DFT results

## gray antimony (Sb), at 2 GPa
GGA-PBEsol results
volume: 29 Å^3/atom
lab value: Sb (R-3m) at ambient pressure: volume = 30.21 Å³/atom (299 K, diffraction)

## BeTe (space group F-43m), -0.8% biaxial strain in the (001) plane
GFN1-xTB (tight binding) results
volume: 21 Å^3/atom

## MgCd2Te3 (space group I-4m2)
DFT-LDA results
m_h* (harmonic average over directions): 0.229 m₀

## CaAl2Ge2 (space group P-3m1)
MACE-MPA-0 (machine-learned potential) results
E_form: -0.4 eV/atom